DFT results

When Ti2Ta2CoAl7 [#44] (-1.5% biaxial strain in the (001) plane) is calculated with r2SCAN meta-GGA, the density of states within about 0.4 eV of the Fermi level is 0.483 states/eV per atom, the spin polarisation near the Fermi level is -6.40 % and the largest spin moment on one atom is 1.303 μB. When MgSc4Al5 [#123] (+3% biaxial strain in the (001) plane, other dimensions held) is calculated with HSE06 hybrid DFT, the density of states within about 0.2 eV of the Fermi level is 0.447 states/eV per atom, the energy relative to the unstrained cell is 17.16 meV/atom and the mean in-plane stress, positive in tension is 4.466 GPa. When ordered Ba0.5Sr0.5O2 [#12] (at 12 GPa) is calculated with HSE06 hybrid DFT, the volume is 14 Å³ per atom. When C6H6FNO [#4] is calculated with rVV10, the formation energy is -0.3 eV per atom. When CaIrO3 (post-perovskite, Cmcm) is measured, the band gap is 0.34 eV (resistivity). When CaIrO3 [#182] is calculated with DFT (PBEsol), the calculated band gap is 0.0 eV. We ran MS-B86bl on Pt2Ni3TiAl6 [#38] (remark: doubtful: it includes the strain energy of another functional's geometry) and found that its formation energy is -0.7 eV per atom. When Zr3Mo13 [#38] is calculated with HSE06 hybrid DFT, the density of states within about 0.4 eV of the Fermi level is 0.532 states/eV per atom. We ran vdW-DF2 on ZnPd3 [P63/mmc] (on the lattice of MnPd3) and found that its density of states within about 0.2 eV of the Fermi level is 0.963 states/eV per atom.